rev-vdW-DF2 run on GeSi3C6 (R3m), at 4 GPa finished: atomic volume = 10 A^3/atom
rev-vdW-DF2 run on Ni2OSI2 (Pmm2, #25) finished: near-Fermi-level density of states (DOS, window half-width ≈ 0.2 eV) = 0.542 states/eV per atom
LDA (VWN) run on ZrPCl (P3m1, #156) (remark: doubtful) finished: m_e* = 1.07 m₀
DFT-PBEsol run on HfZn4SiO8 (I-4, #82) finished: calculated bandgap energy = 2.4 eV
PET-MAD-S 1.6+D3(BJ) (machine-learned potential) run on Mg7S4Se3 (R3m, #160) finished: heat of formation = -1.6 eV per atom
DFT-PBE run on berlinite AlPO4 (P3121, #152) finished: calculated smallest valence-to-conduction band gap at the same k-point = 5.702 eV
MACE-MPA-0 (machine-learned potential) run on NiPdPt2Si4 (Pm, #6) finished: heat of formation = -0.6 eV per atom
PBE+D3(BJ) run on ordered NbS0.25Se1.75 (P3m1, #156), -1% isotropic strain within the (0001) plane finished: atomic volume = 20 A^3/atom
revPBE run on CuZr (Cm), +3% biaxial strain in the (010) plane, other dimensions held finished: near-Fermi-level density of states (DOS, window half-width ≈ 0.2 eV) = 1.040 states/eV per atom
PBE+U run on MnAg3Li5O6 (Cc, #9) finished: largest local spin magnetic moment μ_spin = 3.140 μB
DFT-PBEsol run on WTiN2 (R-3m, #166), under 6 GPa pressure finished: near-Fermi-level density of states (DOS, window half-width ≈ 0.2 eV) = 0.497 states/eV per atom, mean carrier speed at the Fermi energy = 6.406 10⁵ m/s
DFT-PBE run on WSiC2 (P3m1, #156) finished: atomic volume = 12 A^3/atom
PBEsol+D3(BJ) run on ordered InSe0.5S0.5 (P-3m1, #164), +1% isotropic strain within the (0001) plane finished: calculated smallest valence-to-conduction band gap at the same k-point = 0.413 eV
DFT-PBEsol run on 2H-BaCoO3 (P63/mmc) finished: near-Fermi-level density of states (DOS, window half-width ≈ 0.2 eV) = 0.469 states/eV per atom, spin polarization around the Fermi energy = -95.08 %, largest local spin magnetic moment μ_spin = 0.791 μB [experimental value: ordered moment = 0.53 μB (hexagonal, chains of face-sharing CoO6 octahedra, for Co, neutron powder diffraction)]
rVV10 run on KO3Br (R3m) finished: harmonic mean of the directional hole effective masses = 1.383 m₀
DFT-PBE run on CuFe5Se6 (R-3, #148), +1.5% biaxial strain parallel to (0001), zero out-of-plane strain finished: near-Fermi-level density of states (DOS, window half-width ≈ 0.4 eV) = 0.995 states/eV per atom, spin polarization around the Fermi energy = -37.58 %, largest local spin magnetic moment μ_spin = 2.558 μB, ΔE vs. the undeformed cell = 3.459 meV atom⁻¹, mean in-plane stress σ_∥ (positive = tensile) = 2.170 GPa